First-principles data

optB88-vdW predicts that rhombohedral TiSnTaS<sub>6</sub> [R3, rhombohedral] (+1.6% biaxial strain in the (0001) plane, other dimensions held) has a density of states within about 0.2 eV of the Fermi level of 0.212 states/eV per atom. MS0 predicts that open-framework silicon (Si24) [Cmcm, orthorhombic] has a theoretical smallest direct gap of 1.131 eV. Measurements on it find a smallest direct gap of 1.51 eV (single crystal, optical absorption).